First-principles data

formula	space group	system	functional	result	experiment
CuAlSiSe4	I-4, tetragonal	+3% biaxial strain in the (001) plane, other dimensions held	PET-OMat-S (machine-learned potential)	energy relative to the unstrained cell 10.80 meV/atom; mean in-plane stress, positive in tension 2.296 GPa	-
zinc blende CuI	-	-0.75% biaxial strain in the (111) plane	PET-OMAD-S (machine-learned potential)	volume 26 Å³ per atom	unstrained CuI (F-43m): volume = 29.08 Å³/atom (diffraction)
ordered Zr0.5Ti0.5Si	Pmn2_1, orthorhombic	+1% biaxial strain in the (010) plane	DFT-PBE	longest distance from Zr to its first shell of neighbours 2.944 Å; strain normal to the (010) plane -0.819 %	-
ordered Hg0.5Zn0.5S	P3m1, trigonal	-	PET-OMat-S (machine-learned potential)	shear modulus (Hill average) 23.60 GPa; Young's modulus (Hill average) 62.31 GPa; elastic constant C11 84.36 GPa; elastic constant C12 42.31 GPa; elastic constant C13 39.29 GPa; elastic constant C33 112.9 GPa	-